Calculated properties

Within SevenNet-0 (machine-learned potential), Mg7MnAs4 [No. 111] (at 2 GPa) (remark: doubtful: it relaxed to a cell whose proportions differ from the given one's by over 8%) is found to have a volume of 21.7 Å^3/atom.
Cs2AlGaS4 [C2] was studied in PET-OMat-S (machine-learned potential), where its volume equals 32.8 Å^3/atom.
PdNiGe2 [No. 31] (-0.5% uniaxial strain along [100]) was studied in PET-MAD-S 1.6 (machine-learned potential), where its volume equals 14.8 Å^3/atom.
Zr2GeSiO8 [P-4m2] was studied in DFT (PBEsol), where its volume equals 24.5 Å^3/atom.
Measurements on SrTiO3 (Pm-3m) find a volume of 11.85 Å³/atom (diffraction). Within PET-OMAD-S (machine-learned potential), SrTiO3 [No. 38] is found to have a volume of 11.8 Å^3/atom.
Cd2BiAsS6 [No. 162] (P-31m order with 67% unlike pairs) was studied in PET-MAD-S 1.6 (machine-learned potential), where its volume equals 25.2 Å^3/atom.
Within DFT (PBE), Ca3Mn2Zn2P4 [No. 12] is found to have a volume of 19.9 Å^3/atom.
Measurements on unstrained MoTe2 (P63/mmc) find a volume of 24.96 Å³/atom (diffraction). Within PBE+D3(BJ), MoTe2 [No. 11] (-0.8% biaxial strain in the (001) plane) is found to have a volume of 24.1 Å^3/atom.
Within revTPSS, Pb2HfSnO6 [P4/mmm] (at 20 GPa) is found to have a volume of 12.5 Å^3/atom.
In2AlPSb2 [No. 12] (at 4 GPa) was studied in DFT (PBE), where its volume equals 24.1 Å^3/atom.
As measured, unstrained HfSiO4 (I41/amd) has a volume of 10.73 Å³/atom (diffraction). HfSiO4 [No. 216] (-1.6% biaxial strain in the (001) plane) was studied in SevenNet-l3i5 (machine-learned potential), where its volume equals 23.2 Å^3/atom.
ZrPd5 [No. 216] was studied in EAM (force field), where its volume equals 16.5 Å^3/atom.
Within DFT-LDA, ZrMoH [No. 38] is found to have a volume of 12.7 Å^3/atom.
Within DFT (PBEsol), TiTaW6 [Pmmm] (+0.8% biaxial strain in the (001) plane) is found to have a volume of 16.0 Å^3/atom.
Within DFT (PBEsol), rock-salt InSe [Fm-3m] is found to have a volume of 24.4 Å^3/atom.
Within DFT (PBE), VNb2TaO8 [No. 10] (-1% uniaxial strain along [100]) is found to have a volume of 11.7 Å^3/atom.